Simulation summary

Cu1 Fe2 Mn2 (P4/nmm, No. 129) by DFT (r2SCAN) -> net spin moment 0.0 μ_B/atom
LuOI (P4/nmm) by DD-r2SCANH with spin-orbit coupling -> offset of the lowest direct gap above the band gap computed with DD-r²SCANH 0.31 eV
KBF4 (I41/a) by r2SCAN0 -> V/N 13 Å³/atom [measured: KBF4 (Pnma): volume = 13.90 Å³/atom (diffraction)]
Rb2PaWO6 (Fm-3m) by hybrid DFT (HSE06) -> computed energy band gap 1.4 eV